First-principles data

CaO3 [No. 41], (100) facet
functional: band alignment in G0W0 (on r2SCAN's bands)
remark: about 0.3 eV more on a face of like energy
E_vac − E_VBM (G0W0, lowest-energy surface): 6.77 eV
EA (G0W0, most stable surface): 0.77 eV

K3Y3AgMg3CdAlSe5S7 [P1]
functional: HSE06
calculated bandgap energy: 2.88 eV

TaNi12Ge3 [No. 123]
functional: PBEsol
crystallographic density Dx: 10.23 g cm⁻³
E_hull (compound itself excluded from the hull): 1 meV atom⁻¹
DOS at the Fermi level: 0.27 per eV per atom

Ru2RhGe3 [No. 19], (210) facet
functional: r2SCAN
specific surface energy: 1.50 J/m²

K2SiAs2 [Ibam]
functional: r2SCAN+rVV10
net magnetization: 0.00 μB/atom

CeZnZr3N6 [No. 36], v_N[0] center, N-rich
functional: r2SCAN
formation enthalpy: 1.60 eV

CuZnGeO4 [C2221]
functional: HSE06
calculated minimum direct band gap: 3.22 eV
crystallographic density Dx: 6.09 g cm⁻³
E_hull (compound itself excluded from the hull): 20 meV atom⁻¹

olivine-type Ca2SiS4, Al_Si center
functional: r2SCAN, against HSE06's band edges
acceptor ionization energy ΔEA from the valence band edge: 0.95 eV
depth of the deepest CTL from the closest band edge: 0.95 eV
acceptor-related emission peak energy: 2.42 eV
classical capture barrier: 1.65 eV

NaSrGaO3 [No. 9], H_i center
functional: the study of a defect in DD-RSH-CAM (on r2SCAN's structures)
interstitial H donor level below the CBM (DD-RSH-CAM): 1.02 eV
DD-RSH-CAM acceptor transition level of the defect relative to the valence band maximum: 5.58 eV
min(ET − EV, EC − ET) for the deepest defect level in DD-RSH-CAM: 1.02 eV

ScHf2ZrN5 [No. 63], (130) facet
functional: r2SCAN
specific surface energy: 1.73 J/m²

SrCa2O3 [No. 164]
functional: r2SCAN
G: 72 GPa
Young's modulus (Y): 176 GPa

IrOsSbTeSeS [P21]
functional: r2SCAN+rVV10
G: 101 GPa
Young's modulus (Y): 250 GPa

LaCu31O48 [No. 146]
functional: r2SCAN+U
G: 90 GPa
Young's modulus (Y): 233 GPa

ordered Ge2.5Si0.5As2 [No. 12]
functional: r2SCAN
net magnetization: 0.00 μB/atom

LuZrCo2Si2 [No. 11]
functional: r2SCAN
highest magnetic moment on any atom: 1.07 Bohr magnetons
magnetization: 0.00 T
abs((N_↑ − N_↓)/(N_↑ + N_↓)) at EF: 2 %

Na7AgSi8O8N8 [No. 1]
functional: r2SCAN+rVV10
calculated bandgap energy: 3.39 eV

Cd2Zn4(NH2)3F9 [Pmn21]
functional: derived from HSE06, and from the study of self-trapping (r2SCAN, with the carrier's self-interaction removed), with any spin-orbit correction
calculated Eg (incl. any SOC shift) − STH level depth: 2.11 eV

Sb2O5 [No. 15]
functional: HSE06
calculated minimum direct band gap: 2.47 eV
crystallographic density Dx: 6.68 g cm⁻³
observed: density = 6.7 g/cm³

Ag2Hg2SiTeS4 [P21]
functional: r2SCAN
crystallographic density Dx: 6.08 g cm⁻³
E_hull (compound itself excluded from the hull): 35 meV atom⁻¹
cohesion energy: 2.88 eV/atom

Zr3Bi2N2 [R-3m]
functional: r2SCAN
crystallographic density Dx: 8.81 g cm⁻³
E_hull (compound itself excluded from the hull): 80 meV atom⁻¹
cohesion energy: 5.64 eV/atom
DOS at the Fermi level: 0.35 per eV per atom

MgCrN2 [C2/c]
functional: r2SCAN
volume per atom: 9.3 Å³ per atom

BaHfSi3O9 [No. 150]
functional: r2SCAN
volume per atom: 13.6 Å³ per atom
observed: BaHfSi3O9 (P-6c2): volume = 14.20 Å³/atom (diffraction)

MgCo2Ga4Ge [No. 3]
functional: rev-vdW-DF2
enthalpy of formation: -0.23 eV/atom

orthorhombic BiTaO4
functional: r2SCAN (on a learned potential's structures, which DFT didn't relax again where its forces were small, with any size correction from that potential's own relaxations)
remark: here with no correction for the supercell's size
3D O vacancy migration barrier: 0.87 eV

HfZr2N3 [I4/mmm], (112) surface
functional: PBEsol
WF: 2.43 eV

Ba3ScRuAsO4 [No. 129]
functional: r2SCAN+rVV10
crystallographic density Dx: 6.21 g cm⁻³
cohesion energy: 5.86 eV/atom
DOS at the Fermi level: 0.088 per eV per atom

KIn3C2 [No. 47]
functional: r2SCAN
crystallographic density Dx: 4.91 g cm⁻³
E_hull (compound itself excluded from the hull): 38 meV atom⁻¹
cohesion energy: 4.02 eV/atom
DOS at the Fermi level: 0.24 per eV per atom

CaAl3SiN5 [No. 4]
functional: HSE06
calculated minimum direct band gap: 5.16 eV

SrBe2N2 [No. 140]
functional: HSE06
net magnetization: 0.00 μB/atom

NdPt4In [No. 216]
functional: r2SCAN
G: 53 GPa
Young's modulus (Y): 145 GPa

MgCdHfO4 [P4122]
functional: HSE06
calculated minimum direct band gap: 4.50 eV

Bi2GeO5 [No. 36], (311) facet
functional: r2SCAN
specific surface energy: 0.78 J/m²